As measured, Fe2MgO4 (alloy, Fd-3m) has a formation enthalpy of -1441 kJ/mol (298.15 K, assessed experimental thermochemistry).
Task: estimate the LDA result for inverse spinel Fe2MgO4 in Imma, #74.
Answer: E_form -1.90 eV/atom

Q: What does r²SCAN0 give for LaNi in Cmcm, #63?
A: The average volume per atom is 22.8 Å³/atom.

Task: estimate the HSE06+D3 result for I2Mo in Cmce, #64.
Answer: net magnetization 0.00 μ_B/atom

Experiment gives ErPt3 (Pm-3m) a formation enthalpy of -374.4 kJ/mol (powder, direct synthesis calorimetry).
Q: What does PBEsol give for ErPt3 in Pm-3m, #221?
A: The E_form is -1.07 eV/atom.

Experiment gives GaN (P63mc) a volume of 11.52 Å³/atom (diffraction).
Q: What does rVV10 give for GaN?
A: The average volume per atom is 12.0 Å³/atom.

Experimentally, MgO (Fm-3m) has a shear modulus of 130.8 GPa (periclase, 298 K), a Young's modulus of 310 GPa (ceramic, 298 K), a Poisson's ratio of 0.18 (cubic), a C11 of 289 GPa (single crystal, 293 K) and a C12 of 95.36 GPa.
Task: estimate the SCAN result for MgO.
Answer: shear modulus (isotropic average) 139 GPa, tensile modulus (isotropic) 331 GPa, Poisson's ratio of a randomly oriented polycrystal 0.185, elastic stiffness coefficient c11 327 GPa, elastic stiffness coefficient c12 99.1 GPa and elastic stiffness coefficient c13 99.1 GPa

When BaTiO3 (P4mm) is measured, the smallest direct gap is 3.05 eV (298 K, optical absorption).
Q: What does PBE0 give for tetragonal BaTiO3 in P4mm (on the r2SCAN structure)?
A: The calculated minimum direct energy gap is 4.50 eV.

Experiment gives MgO4W (P2/c) a refractive index of 2.016 (at 1064 nm, middle principal value, prisms).
Q: What does r²SCAN0 give for wolframite-type MgO4W in P2/c, #13 (remark: of the electrons alone, at long wavelengths)?
A: The refractive index (RI) is 1.94 and the Δn is 0.172.

Q: What does rVV10 give for cubic perovskite GeO3Sr?
A: The E_form is -2.34 eV/atom.

Task: estimate the HSEsol result for scheelite-type BaO4W in I41/a, #88 (remark: the highest polar mode's).
Answer: frequency of the q = 0 transverse optical mode 831 cm-1

Task: estimate the RPBE result for NdGaO3 in Pnma (remark: the highest of several in any direction).
Answer: LO(Γ) frequency 579 cm-1

In experiments on Ag2GeIn2Se6 (Cc), a = 12.692, b = 7.492, c = 12.644 Å (on the paper's own axes).
Q: What does LAK give for Ag2GeIn2Se6 in Cc, #9?
A: The lattice parameter a is 13.151 angstrom, the b lattice parameter is 7.766 angstrom, the c-axis lattice parameter is 13.106 angstrom and the unit cell parameter beta is 109.24 °.

In the lab, Ge3N4 (phase not stated) shows a formation enthalpy of -61.9 kJ/mol, or -0.0917 eV/atom (298 K).
Task: estimate the r²SCAN+D3 result for γ-Ge3N4 in Fd-3m.
Answer: E_form -0.13 eV/atom

Task: estimate the vdW-DF3-opt2 result for PtSbY in F-43m, #216.
Answer: E_form -1.21 eV/atom

Experiment gives BeO (P63mc) a zone-centre LO phonon of 1097 cm⁻¹ (wurtzite (bromellite), E1).
Q: What does B3LYP give for wurtzite BeO?
A: The maximum phonon frequency at Γ with the non-analytical term correction is 1108 cm-1.

In experiments on CaO6V2 (C2/m), the formation enthalpy is -2335.5 kJ/mol (298 K).
Task: estimate the vdW-DF3-opt2 result for CaO6V2 in C2/m, #12.
Answer: E_form -2.78 eV/atom